Computed values

Q: What does r²SCAN give for Ga2Pd3Hf in P-3m1?
A: The lattice constant a is 4.440 Å and the length of lattice vector c is 11.04 Å.

Task: estimate the r²SCAN result for the point defect Hf_Ca in Ca2Sr5 in C2/m (1/8 substitution).
Answer: lattice constant a 13.13 Å, unit-cell edge length b 5.840 Å, length of lattice vector c 9.394 Å, mean distance between the dopant and its 12 nearest neighbours 3.997 Å and ΔV/V (per-atom volumes) -3.283 %

Task: estimate the r²SCAN result for Pb substituting for Sb in LaAuSb in P63/mmc (1 in 12).
Answer: lattice constant a 4.683 Å, length of lattice vector c 17.19 Å, mean distance between the dopant and its 3 nearest neighbours 2.848 Å and ΔV/V (per-atom volumes) 0.210 %

Q: What does r²SCAN give for SnSiGe2 in Pmc21?
A: The lattice constant a is 4.123 Å, the unit-cell edge length b is 8.273 Å and the length of lattice vector c is 11.63 Å.

Q: What does GGA-PBEsol give for Li2BaO2 in P-3m1?
A: The lattice constant a is 3.644 Å, the length of lattice vector c is 5.877 Å, the volumetric mass density is 4.503 g cm⁻³, the mean nearest-neighbour (NN) spacing is 2.044 Å and the mean bond length at the Ba site for 6-fold coordination is 2.663 Å.

Task: estimate the r²SCAN result for In6Pd6Ca in C2/m.
Answer: lattice constant a 10.69 Å, unit-cell edge length b 9.742 Å and length of lattice vector c 5.610 Å

Task: estimate the r²SCAN result for Zn15Ir in P-6m2.
Answer: lattice constant a 5.468 Å and length of lattice vector c 8.598 Å

Q: What does r²SCAN give for HfBiCuS4 in Imma?
A: The lattice constant a is 7.495 Å, the unit-cell edge length b is 7.594 Å and the length of lattice vector c is 10.90 Å.

Task: estimate the r²SCAN result for Cu6Pt in P-1.
Answer: lattice constant a 2.677 Å, unit-cell edge length b 4.465 Å, length of lattice vector c 7.441 Å, volumetric mass density 11.29 g cm⁻³, mean nearest-neighbour (NN) spacing 2.508 Å and mean bond length at the Pt site for 12-fold coordination 2.618 Å

Task: estimate the r²SCAN result for the point defect Pb_Al in Al2Co in P4/mmm (1/16 substitution).
Answer: lattice constant a 4.121 Å, length of lattice vector c 2.656 Å, mean distance between the dopant and its 10 nearest neighbours 2.773 Å and ΔV/V (per-atom volumes) 2.825 %

Q: What does HSE06 give for α-NaVO3 in C2/c?
A: The lattice constant a is 10.69 Å, the unit-cell edge length b is 9.652 Å, the length of lattice vector c is 5.894 Å, the volumetric mass density is 2.833 g cm⁻³, the mean nearest-neighbour (NN) spacing is 1.804 Å and the conventional unit-cell parameter β is 109.9 degrees.
When NaVO3 (C2/c) is measured, a = 10.543, b = 9.458, c = 5.876 Å (powder XRD, on the paper's own axes) and the density is 2.91 g/cm³ (α, monoclinic, single crystal, calculated from measured cell, X-ray density).

Q: What does r²SCAN give for FeRhPdZn in F-43m?
A: The lattice constant a is 6.011 Å, the volumetric mass density is 10.11 g cm⁻³, the mean nearest-neighbour (NN) spacing is 2.603 Å and the shortest interatomic contact is 2.603 Å.

Task: estimate the r²SCAN result for Pt5AlSi in P4/mmm.
Answer: lattice constant a 3.909 Å and length of lattice vector c 6.899 Å

Task: estimate the r²SCAN result for Hf2Fe2IrRhIn2 in P-4m2.
Answer: lattice constant a 4.475 Å, length of lattice vector c 6.333 Å, volumetric mass density 13.01 g cm⁻³, mean nearest-neighbour (NN) spacing 2.733 Å and mean bond length at the In site for 8-fold coordination 2.741 Å

Task: estimate the r²SCAN result for Au2NiMo in P4mm (remark: doubtful: the cell's symmetry or starting geometry may have kept it from a lower structure).
Answer: lattice constant a 2.765 Å and length of lattice vector c 7.928 Å

Q: What does r²SCAN give for RbFrO4 in C2/m?
A: The lattice constant a is 7.820 Å, the unit-cell edge length b is 4.329 Å, the length of lattice vector c is 8.450 Å, the volumetric mass density is 4.792 g cm⁻³, the mean nearest-neighbour (NN) spacing is 1.852 Å and the conventional unit-cell parameter β is 115.5 degrees.

Task: estimate the r²SCAN result for the point defect Si_P (site 4 of 4) in Ga6InP7 in P1 (1/21 substitution).
Answer: lattice constant a 5.524 Å, unit-cell edge length b 6.767 Å, length of lattice vector c 8.720 Å, mean distance between the dopant and its 4 nearest neighbours 2.379 Å and ΔV/V (per-atom volumes) 0.407 %

Task: estimate the GGA-PBEsol result for the point defect Sn_Fe in Fe2MgO4 in P2/m (1/8 substitution).
Answer: lattice constant a 5.202 Å, unit-cell edge length b 3.122 Å, length of lattice vector c 5.240 Å, mean distance between the dopant and its 4 nearest neighbours 1.980 Å and ΔV/V (per-atom volumes) 2.602 %

Task: estimate the r²SCAN result for the point defect Ge_In (11-fold site) in In2Pd in C2/m (1/24 substitution).
Answer: lattice constant a 6.298 Å, unit-cell edge length b 12.75 Å, length of lattice vector c 6.283 Å, mean distance between the dopant and its 11 nearest neighbours 3.034 Å and ΔV/V (per-atom volumes) -1.042 %

Task: estimate the r²SCAN result for the point defect Zn_Ga in GaZr4Ge7 in C2 (1/4 substitution).
Answer: lattice constant a 5.368 Å, unit-cell edge length b 5.367 Å, length of lattice vector c 15.34 Å, mean distance between the dopant and its 8 nearest neighbours 2.805 Å and ΔV/V (per-atom volumes) -0.058 %

Q: What does r²SCAN give for In2CdSeTe3 in P1?
A: The lattice constant a is 6.259 Å, the unit-cell edge length b is 6.284 Å and the length of lattice vector c is 7.561 Å.

Task: estimate the GGA-PBEsol result for Al substituting for Ge (site 3 of 3) in Co7NiSiGe3 in Pm (1 in 6).
Answer: lattice constant a 4.899 Å, unit-cell edge length b 3.749 Å, length of lattice vector c 7.116 Å, mean distance between the dopant and its 10 nearest neighbours 2.441 Å and ΔV/V (per-atom volumes) -0.253 %

Task: estimate the HSE06 result for the point defect Rh_Si (site 3 of 3) in HP2-SiS2 in P21/c (1/12 substitution).
Answer: lattice constant a 7.530 Å, unit-cell edge length b 7.702 Å, length of lattice vector c 15.13 Å, mean distance between the dopant and its 4 nearest neighbours 2.234 Å and ΔV/V (per-atom volumes) 2.497 %

Task: estimate the HSE06+D3 result for CuP2BiSe6 in R-3.
Answer: lattice constant a 6.564 Å, length of lattice vector c 41.33 Å, volumetric mass density 5.221 g cm⁻³, mean nearest-neighbour (NN) spacing 2.277 Å and mean interlayer distance 6.889 Å

Q: What does r2SCAN+D3(BJ) give for the point defect Br_Te in tetradymite-type Bi2Te2Se in R-3m (1/14 substitution)?
A: The lattice constant a is 4.345 Å, the length of lattice vector c is 30.36 Å, the mean distance between the dopant and its 3 nearest neighbours is 3.100 Å and the ΔV/V (per-atom volumes) is 0.335 %.

Task: estimate the r²SCAN result for the point defect Mn_Mg (next to 4 Ir, 4 Mg and 3 Si) in ZnIr2Mg3Si2 in P3m1 (1/12 substitution).
Answer: lattice constant a 4.132 Å, length of lattice vector c 8.637 Å, mean distance between the dopant and its 11 nearest neighbours 2.789 Å and ΔV/V (per-atom volumes) -0.413 %

Q: What does GGA-PBEsol give for PbN3Br in P21/m?
A: The lattice constant a is 5.475 Å, the unit-cell edge length b is 4.272 Å, the length of lattice vector c is 7.729 Å, the volumetric mass density is 6.159 g cm⁻³, the mean nearest-neighbour (NN) spacing is 1.868 Å and the conventional unit-cell parameter β is 101.0 degrees.

Q: What does r²SCAN give for the point defect Pb_Si (site 4 of 4) in Sn3Si4Ge7 in Imm2 (1/8 substitution)?
A: The lattice constant a is 4.123 Å, the unit-cell edge length b is 4.126 Å, the length of lattice vector c is 41.05 Å, the mean distance between the dopant and its 4 nearest neighbours is 2.675 Å and the ΔV/V (per-atom volumes) is 2.744 %.

Task: estimate the r²SCAN result for the point defect Tl_Pb in PbAuNaSe2 in P-1 (1/6 substitution).
Answer: lattice constant a 4.900 Å, unit-cell edge length b 7.306 Å, length of lattice vector c 7.854 Å, mean distance between the dopant and its 6 nearest neighbours 3.208 Å and ΔV/V (per-atom volumes) -0.236 %

Task: estimate the r²SCAN result for the point defect As_Te (next to 2 Mg and 2 Zn) in Zn3MgS2Te2 in Pm (25% As doping).
Answer: lattice constant a 6.653 Å, unit-cell edge length b 3.915 Å, length of lattice vector c 7.322 Å, mean distance between the dopant and its 4 nearest neighbours 2.481 Å and ΔV/V (per-atom volumes) -3.608 %

Task: estimate the GGA-PBEsol result for a (100)-oriented slab of TaMg2N3 (approximately 10 Å in thickness, {11-20}-oriented with respect to the parent hexagonal axes).
Answer: lattice constant a 5.209 Å, unit-cell edge length b 5.959 Å, mean nearest-neighbour (NN) spacing 1.957 Å and thickness excluding van der Waals radii 8.205 Å

Q: What does r²SCAN give for the point defect Sc_Cu in AlCuPt2 in P4/mmm (1/8 substitution)?
A: The lattice constant a is 3.993 Å, the length of lattice vector c is 3.520 Å, the mean distance between the dopant and its 12 nearest neighbours is 2.778 Å and the ΔV/V (per-atom volumes) is 2.023 %.